{"formula": "AuZnIn", "sg": "F-43m", "xc": "LDA", "lowest Γ-point phonon frequency excluding acoustic modes (imaginary reported as negative) [1/cm]": 123.7}
{"formula": "NbRuFe4", "sg": "F-43m", "xc": "GGA-PBEsol", "stiffness matrix element C44 [GPa]": 141.1, "maximum site-projected spin moment [μ_B]": 1.466, "Hill-averaged Poisson ratio": 0.274, "vL (polycrystal) [km/s]": 6.389, "transverse wave speed cT in a polycrystalline solid [km/s]": 3.566, "θD from elastic constants [K]": 516.5}
{"formula": "ordered Mg0.6Zn0.2Cd0.2", "sg": "Imm2", "case": "at 2 GPa", "xc": "LDA", "theoretical bandgap [eV]": 0.00}
{"formula": "Mn2AlPb", "sg": "I4mm", "xc": "r²SCAN", "E_f [eV atom⁻¹]": 0.39}
{"formula": "CoNi", "sg": "R-3m", "xc": "optB86b-vdW", "volume per atom [Å3/atom]": 10.6}
{"formula": "SbSe2S3F", "sg": "P1", "case": "on the lattice of AsSe2S3F", "xc": "evGW0@r²SCAN", "theoretical lowest direct band-gap energy E_dir [eV]": 1.974}
{"formula": "bismuth sulfide bromide", "sg": "P2_1/m", "xc": "DD-r²SCANH+SOC", "theoretical lowest direct band-gap energy E_dir [eV]": 2.345, "measured": "BiSBr (Pnma): smallest direct gap = 2.25 eV (nanostructure, optical absorption)"}
{"formula": "TlZnF3", "sg": "Pm-3m", "xc": "LDA", "shear modulus (VRH average) [GPa]": 37.48, "Hill-averaged Young's modulus [GPa]": 99.81, "stiffness matrix element C11 [GPa]": 153.3, "stiffness matrix element C12 [GPa]": 71.61, "stiffness matrix element C44 [GPa]": 35.38}
{"formula": "Y2MoNbSi2", "sg": "P-4m2", "xc": "HSE06", "remark": "doubtful: the cells may be in different spin or electronic states, so their differences needn't come from the stated change", "electronic density of states near the Fermi level (within about 0.2 eV) [states/eV per atom]": 0.350}
{"formula": "Cd3Al3Sb3SO2", "sg": "Cm", "xc": "MACE-MPA-0 (machine-learned potential)", "volume per atom [Å3/atom]": 24.3}
{"formula": "Ru5Ag3", "sg": "Amm2", "case": "on the lattice of Ru5Rh3", "xc": "GGA-PBEsol", "total EPC strength λ": 0.573, "mean free path le of conduction electrons at 300 K [nm]": 2.315}
{"formula": "Ba2GdSbO6", "sg": "Fm-3m", "xc": "PBE0", "theoretical bandgap [eV]": 6.38, "measured": "band gap = 4.46 eV (UV-Vis reflectance)"}
{"formula": "chromium monocarbide", "sg": "Fm-3m", "case": "-1.6% biaxial strain in the (110) plane", "xc": "r²SCAN", "ρ [g/cm³]": 6.115, "⟨dNN⟩ [Å]": 2.036, "min. Cr–1NN distance [Å]": 2.036, "first-shell Cr bond distance (max.) [Å]": 2.066, "perpendicular strain ε⊥ along the (110) normal [%]": 1.316}
{"formula": "Ti4Zn", "sg": "I4/mmm", "case": "+2.4% biaxial strain in the (100) plane", "xc": "MACE-MPA-0 (machine-learned potential)", "remark": "without LO-TO splitting", "maximum zone-center phonon frequency (no LO-TO splitting) [1/cm]": 236}
{"formula": "PtNi5", "sg": "P-6m2", "case": "+1.5% biaxial strain in the (0001) plane, other dimensions held", "xc": "GGA-PBEsol", "lowest Γ-point phonon frequency excluding acoustic modes (imaginary reported as negative) [1/cm]": 53.34}
{"formula": "ZnGa2SeSTe2", "sg": "P1", "xc": "GGA-PBEsol", "bulk elastic modulus [GPa]": 39}
{"formula": "Ti4GaPb", "sg": "P-6m2", "xc": "r²SCAN", "ρ [g/cm³]": 7.397, "⟨dNN⟩ [Å]": 2.693, "a [Å]": 4.661, "lattice parameter c [Å]": 5.589, "average distance from the Pb site to its 11 nearest neighbors [Å]": 2.908}
{"formula": "TaNbRu", "sg": "Fmmm", "xc": "r²SCAN", "volume per atom [Å3/atom]": 17.2}
{"formula": "La2RhZnC", "sg": "P4/mmm", "xc": "PET-MAD-S 1.6 (machine-learned potential)", "shear modulus (VRH average) [GPa]": 32.91, "Hill-averaged Young's modulus [GPa]": 88.05, "stiffness matrix element C11 [GPa]": 158.4, "stiffness matrix element C12 [GPa]": 38.34, "stiffness matrix element C13 [GPa]": 41.75, "stiffness matrix element C33 [GPa]": 278.6}
{"formula": "TiCoSi", "sg": "P63mc", "xc": "GGA-PBEsol", "stiffness matrix element C33 [GPa]": 222.0, "stiffness matrix element C44 [GPa]": 83.47, "unscreened plasma energy averaged over polarisation directions [eV]": 3.231, "ħω_p,ab [eV]": 3.100, "ωp ∥ c [eV]": 3.477, "direction-averaged ρλ [10⁻¹⁶ Ω m²]": 11.86}
{"formula": "Ba4AsTe2I", "sg": "I4/mmm", "xc": "PET-OMAD-S (machine-learned potential)", "E_f [eV atom⁻¹]": -1.60}
{"formula": "half-Heusler ErPtBi", "case": "-1% biaxial strain in the (001) plane", "xc": "r²SCAN", "volume per atom [Å3/atom]": 24.6}
{"formula": "Ba2NiSbO6", "sg": "Fm-3m", "xc": "PBEsol+DMFT", "theoretical bandgap [eV]": 0.00}
{"formula": "rutile stannic oxide", "xc": "r²SCAN-L", "volume per atom [Å3/atom]": 12.3, "measured": "volume = 11.92 Å³/atom (diffraction)"}
{"formula": "Mo3IrCuAl3", "sg": "P3m1", "xc": "GGA-PBEsol", "volume per atom [Å3/atom]": 15.4}
{"formula": "RbK2LaBr6", "sg": "R3", "xc": "vdW-DF2", "volume per atom [Å3/atom]": 43.1}
{"formula": "Cs5AgCl4", "sg": "I4/mmm", "xc": "DSH", "theoretical bandgap [eV]": 2.58}
{"formula": "PbMgZn2Se2Te2", "sg": "Cm", "xc": "GGA-PBEsol", "average distance from the Mg site to its 3 nearest neighbors [Å]": 2.618}
{"formula": "Ba4PBiO", "sg": "I4mm", "case": "+2.25% shear strain between [100] and [001]", "xc": "GGA-PBEsol", "lowest Γ-point phonon frequency excluding acoustic modes (imaginary reported as negative) [1/cm]": 25.65}
{"formula": "PdNi5", "sg": "Cmmm", "xc": "MACE-MPA-0 (machine-learned potential)", "E_f [eV atom⁻¹]": 0.03}
{"formula": "ordered MgGe0.5Si0.5As2", "sg": "I-4", "xc": "HSE06", "E_f [eV atom⁻¹]": -0.38}
{"formula": "ordered In0.75Ga0.25Se0.25S0.75", "sg": "Pm", "xc": "LDA", "mh* (harmonic average over directions) [m_e]": 0.591}